Computed values

Calculations on ScAg2In in Fm-3m with LDA (VWN)+SOC yield a density of states N(E) averaged over approximately E_F ± 0.2 eV of 0.394 states/eV per atom and a Fermi-surface average of v_F of 6.135 10⁵ m/s. With DFT (r2SCAN), we obtain for fluorite-type PtSn2 (+3% [111] uniaxial strain, lateral dimensions fixed) a density of states N(E) averaged over approximately E_F ± 0.2 eV of 0.330 states/eV per atom, a Fermi-surface average of v_F of 9.201 10⁵ m/s, an unscreened plasma energy averaged over polarisation directions of 5.917 eV, an ab-plane unscreened plasma frequency of 5.887 eV, an intraband plasma frequency ω_p (E ∥ c) of 5.978 eV and a ρ × λ (directional average) of 14.24 10⁻¹⁶ Ω m². In the lab, ZrN (Fm-3m) shows a plasma energy of 7.66 eV (film, 295 K, Drude-Lorentz fit to published optical spectra). Calculations on B1 ZrN (under 7.5 GPa) with optB88-vdW yield a density of states N(E) averaged over approximately E_F ± 0.2 eV of 0.331 states/eV per atom, a Fermi-surface average of v_F of 10.23 10⁵ m/s, an unscreened plasma energy averaged over polarisation directions of 8.843 eV and a ρ × λ (directional average) of 6.592 10⁻¹⁶ Ω m². Calculations on Heusler LuPd2Sn with LAK yield a density of states N(E) averaged over approximately E_F ± 0.2 eV of 0.427 states/eV per atom and a Fermi-surface average of v_F of 6.063 10⁵ m/s.